r²SCAN run on cubic Mn₄GaSe₈ [F4̄3m] finished: volume = 22 Å³ per atom
r²SCAN run on tetragonal Li₂CuGeS₄ [I4̄2m], (103) slab finished: surface energy = 0.4 J/m²
r²SCAN run on tetragonal Sr₂GaNbO₆ [I4/m], neutral missing O atom (v_O) finished: change of the net moment by a vacancy = 0.00 μB
HSE run on Rb2CdO2 [P-62m] finished: theoretical least direct gap = 0.41 eV
r2SCAN+rVV10 run on rhombohedral Mg₂Rh₃Sb₂ [R3m] finished: shear modulus = 70 GPa, Young's modulus = 180 GPa
r²SCAN run on Ta4Pt5Sn5 [I-4] finished: volume = 21 Å³ per atom
RPBE run on hexagonal Nb₂Fe₉Ni₃P₇ [P6̄], (123̄1) slab finished: adsorption energy of H by RPBE = -0.77 eV, adsorption energy of OH by RPBE = -0.81 eV, adsorption energy of H less that of OH by RPBE = 0.03 eV
r²SCAN run on cubic Y₅Mg₂₄ [I4̄3m] finished: formation energy = -0.1 eV per atom; vs experiment: formation enthalpy = -176.9 kJ/mol (calorimetry)
r²SCAN run on Mn2FeRh4Sn [Pmmn], (100) surface finished: work function = 4.6 eV
r²SCAN run on hexagonal Au₇Hg [P6̄m2] finished: magnetic moment = 0.0 μB per atom
r2SCAN+rVV10 run on rhombohedral RePt₃ [R3̄m] finished: volume = 15 Å³ per atom
r2SCAN+rVV10 run on rhombohedral In₅Se₇ [R3̄] finished: formation energy = -0.7 eV per atom
r2SCAN+rVV10 run on GdCu8Cd3GaGe3Te4Se12 [Pm] finished: volume = 24 Å³ per atom
r2SCAN+rVV10 run on tetragonal SmSn₂O₃Cl [P4/nmm] (remark: 4f moments left out) finished: magnetic moment = 0.0 μB per atom
r²SCAN run on cubic RuSi₆₄ [P4̄3m] finished: density = 2.44 g/cm³, energy above competing phases = 50 meV/atom, cohesive energy = 4.67 eV/atom
r2SCAN+rVV10 run on trigonal Be₄PoSe₃ [P3m1] finished: volume = 19 Å³ per atom
GGA-PBEsol run on rhombohedral Zr₃Ge₂C₂ [R3̄m], (0001) slab finished: work function = 5.0 eV
r2SCAN+rVV10 run on EuGe16Te31 [P1] (remark: the magnetic order is undecided) finished: largest atomic moment = 6.83 μB, magnetisation = 0.05 T, lead of parallel spins over the best other order = 0.0 meV per magnetic atom
HSE run on triclinic LaBi₁₁AuTa₃O₂₈ [P1] finished: formation energy = -1.6 eV per atom
r²SCAN run on orthorhombic Th₈Co₅Si₉ [Amm2] (remark: the magnetic order is undecided) finished: magnetic moment = 0.0 μB per atom
r²SCAN run on orthorhombic V₂W [Cmme], (001) slab finished: surface energy = 2.7 J/m²
r²SCAN run on tetragonal KNaLa₂V₂O₈ [P4/nmm] finished: magnetic moment = 0.0 μB per atom
a search for surface states (r2SCAN) run on tetragonal Mg₉Sb₂PN₃ [P4/mmm] finished: theoretical part of the gap that surface states fill = 0.46 eV, theoretical reach of filled surface states into the gap = 0.00 eV, theoretical reach of empty surface states into the gap = 0.46 eV
r²SCAN run on tetragonal Mn₂Fe₂BSb₂ [I4/m] finished: volume = 15 Å³ per atom
r²SCAN run on HfTa2C3 [Immm] finished: magnetic moment = 0.0 μB per atom
r²SCAN run on BiTh2TaO8 [I-42m], (103) surface finished: surface energy = 1.0 J/m²
r²SCAN run on tetragonal Ta₉S₅ [P4/nmm] finished: elongation of the equilibrium shape = 1, flatness of the equilibrium shape = 13.65, share of the equilibrium shape on its main form of face = 87 %, mean surface energy of the equilibrium shape = 0.29 J/m², sphericity of the equilibrium shape = 0.37
r2SCAN+rVV10 run on orthorhombic CsAgI₂ [Pcca] finished: energy above competing phases = 11 meV/atom
HSE run on orthorhombic Sr₂₃HgSi₈O₄₀ [Pmm2] finished: theoretical band gap = 4.1 eV
r2SCAN+rVV10 run on orthorhombic Gd₃NSe₃ [Pnma] finished: theoretical least direct gap = 1.35 eV
r²SCAN run on monoclinic Ta₁₂Au₆N₅ [C2/m] finished: formation energy = -0.7 eV per atom
the study of adsorption in BEEF-vdW (on RPBE's structures) run on monoclinic Pd₁₆B₃ [C2/c], (001) slab finished: spread of the adsorption energy of H over BEEF-vdW's ensemble = 0.10 eV, spread of the adsorption energy of S over BEEF-vdW's ensemble = 0.25 eV, spread of the adsorption energy of H less that of S over BEEF-vdW's ensemble = 0.22 eV